A Mo(Al)⁰ center in Ti3MoAl2 (P-3m1) (54-atom supercell) was studied in BEEF-vdW, where its N(E) within ~0.4 eV of E_F equals 0.614 states/eV per atom.

The (110) surface of CaNiGa2 (Cmcm) (11.2 Å film) was studied in GGA-PBEsol, where its N(E) within ~0.2 eV of E_F equals 0.511 states/eV per atom.

Within GGA-PBEsol, the (100) surface plane of MnAu2Ag (I-4m2) (4.0 Å thick film) is found to have a maximum local spin moment of 4.229 Bohr magnetons.

Hg2AlIn7Sb8Te2 (Pm) was studied in PET-OMAD-S (machine-learned potential), where its aggregate shear-wave velocity V_S equals 1.791 km s⁻¹ and its θ_D^el equals 183.7 K.

W4MoO12 (I4/mmm) was studied in r²SCAN, where its N(E) within ~0.4 eV of E_F equals 0.327 states/eV per atom, its spin polarisation in the vicinity of the Fermi level equals 5.91 % and its maximum local spin moment equals 1.337 Bohr magnetons.

CaPtGa (P-6m2) was studied in HSE, where its N(E) within ~0.4 eV of E_F equals 0.458 states/eV per atom.

Within r²SCAN, a Ga(B) center (site 2 of 2) in AlB2P3 (P63mc) (site fraction 1/16) is found to have a substitution energy of 0.25 eV.

A 2D form of BeTlSbCl6 (P3) (2L) was studied in r2SCAN+rVV10, where its cleavage energy equals 0.54 J m-2.

Within r²SCAN, the (100) surface plane of V8Cr (I4/mmm) (17.7 Å thick film) is found to have a work function φ of 3.79 eV.

Within TM, a Mo(Fe) center in CaRuFeSi2 (I-4m2) (site fraction 1/5) is found to have a N(E) within ~0.4 eV of E_F of 0.764 states/eV per atom.

The (111) surface of Sc6Ga2N (Fm-3m) (5.0 Å film) was studied in HSE, where its calculated VBM–CBM gap equals 0.00 eV.

A V(Ni)⁰ center (4-fold site) in La2Ni3Zn5 (P-4m2) (30-atom supercell) was studied in r²SCAN, where its mean outward relaxation of the nearest neighbours around the defect equals 0.059 Å and its largest displacement of a host atom equals 0.128 Å.

The (100) surface of FeCuAl (P4/nmm) (5.8 Å film) was studied in GGA-PBEsol, where its work function φ equals 3.99 eV.

A Se(O) center (site 3 of 5) in monoclinic scandium oxide (site fraction 1/27) was studied in HSE, where its calculated widest gap in the density of states around E_F equals 3.921 eV and its calculated ε(lowest unoccupied) − ε(highest occupied) equals 3.921 eV. As measured, undoped Sc2O3 (Ia-3) has a band gap of 6.0 eV (approximate).

A 2D form of VSn2S4Se2 (C2/m) (2L) was studied in rev-vdW-DF2, where its magnetic moment equals 0.10 Bohr magnetons per atom.

La2Zn3Ga4Sn (C222) was studied in HSE, where its N(E) within ~0.4 eV of E_F equals 0.236 states/eV per atom.

Within HSE, a 2D form of ordered GeSe0.5Te0.5 (Pmc21) (number of layers: 1) is found to have an EA of 3.21 eV.

Within GGA-PBEsol, the (100) surface plane of LaRuGe (P4/nmm) (17.2 Å thick film) is found to have a N(E) within ~0.2 eV of E_F of 0.868 states/eV per atom.

Within AM05, Sn2GeTe4 (C2/m) (remark: doubtful: it includes the strain energy of another functional's geometry) is found to have an enthalpy of formation of -0.15 eV per atom.

Pb substituting for Cu in BaLaCuS3 (Pnma) (1 in 8) was studied in GGA-PBEsol, where its substitution energy equals 2.81 eV.

Within GGA-PBEsol, BaEuCu2Ga4 (Amm2) is found to have a calculated VBM–CBM gap of 0.00 eV.

Within r2SCAN+rVV10, a V(Ni)⁰ center (site 1 of 5) in ordered Ni2Ge0.75Si0.25 (Imm2) (36-atom supercell, referenced to the pure elements) is found to have an energy of formation of 0.03 eV.

The (010) surface plane of CrGa2Sb2 (Ibam) (5.8 Å thick film) was studied in HSE (remark: doubtful), where its spin polarisation in the vicinity of the Fermi level equals 29.78 %.

barium digermanide (P6/mmm) was studied in WC, where its mean atomic volume equals 27.5 Å³/atom. Experimentally, BaGe2 (I41/amd) has a volume of 27.76 Å³/atom (diffraction).